compound, symmetry, case, functional, remark, theoretical E_gap [eV], experiment
orthorhombic Zr5Sn, Cmmm, -, DFT-LDA, -, 0.0, -
monoclinic ordered SrTa0.5Nb0.5F7, Pm, under biaxial strain of -1.5% in the (001) plane, mBEEF, -, 5.4, -
orthorhombic Al2PNbO8, Cmmm, -, M06-SX, -, 3.2, -
monoclinic Sr2SnI6, C2/m, under biaxial strain of +1.5% in the (001) plane, r²SCAN50, -, 5.1, -
CdHg2ZnTe4, P-4m2, "+2% biaxial strain in the (110) plane, other dimensions held", PBEsol+D3, -, 0.0, -
orthorhombic Ir2Rh, Immm, -, HSE06 hybrid DFT, -, 0.0, -
Hf3S4Se2, P3m1, -, rSCAN, -, 1.0, -
orthorhombic Sr2TiO4, Pbam, -, r²SCAN0+SOC, -, 5.3, "Sr2TiO4 (Ruddlesden-Popper n=1 layered perovskite, tetragonal, I4/mmm): band gap 3.33 eV (powder, UV-Vis diffuse reflectance)"
tetragonal BeCdGe2As4, I-4, -, DFT (PBEsol), -, 0.3, -
cubic KBaBiWO6, F-43m, -, HSE06 hybrid DFT, -, 3.0, -
CoNiGaHg, Pmmm, -, HSE06 hybrid DFT, -, 0.0, -
TlZnInCl6, P312, -, LAK, -, 4.2, -
Ga6As5Sb, P-4m2, -, DFT (PBEsol), doubtful: the gap is so narrow that the bands may be crossed or inverted, 0.1, -
orthorhombic BiN2F5, Immm, constrained to the SbN2F5 lattice, DSH+SOC, -, 8.0, -
tetragonal CaLaIr2Sn2, P4mm, -, r²SCAN+rVV10+SOC, -, 0.0, -
Sr3CaS4, Pm-3m, -, HSE06 hybrid DFT, -, 3.4, -